{"formula": "beta-Mg2Si", "case": "uniaxial strain ∥ [001]: +2.4%, transverse dimensions constant", "xc": "PET-OMAD-S (machine-learned potential)", "remark": "without LO-TO splitting", "highest-frequency Γ mode without LO–TO splitting [cm-1]": 266, "lab value": "unstrained Mg2Si (Fm-3m): highest zone-centre phonon 267 cm⁻¹ (at 300 K)"}
{"formula": "cubic HfHgCu4", "sg": "F-43m, #216", "xc": "GGA-PBEsol", "v_L (polycrystal) [km s⁻¹]": 4.553, "shear sound speed (polycrystalline) [km s⁻¹]": 2.466, "Debye temperature (elastic) [K]": 341.1}
{"formula": "tetragonal TaVPt2Al2", "sg": "P-4m2, #115", "xc": "vdW-DF3-opt2", "compression modulus [GPa]": 170}
{"formula": "trigonal ScInN2", "sg": "P3m1, #156", "xc": "DFT-LDA", "mean atomic volume [Å³/atom]": 14.5}